- half-Heusler LiMgBi: PBEsol lattice constant a 6.747 Å, density 5.195 g/cm³, mean distance to the nearest neighbour 2.922 Å [experimental value: a = 6.75 Å (295 K, powder X-ray diffraction)]
- AuCu4Ag (F-43m), on the lattice of AuCu4In: HSE06 density of states within about 0.2 eV of the Fermi level 0.254 states/eV per atom
- Ti2S (P6_3/mmc, no. 194), on the lattice of Ti2Se: PBEsol (remark: without LO-TO splitting) highest zone-center phonon frequency 303 cm⁻¹
- gallium niobate (F-43m, no. 216), on the lattice of AlNbO4: HSE06 calculated band gap 6.7 eV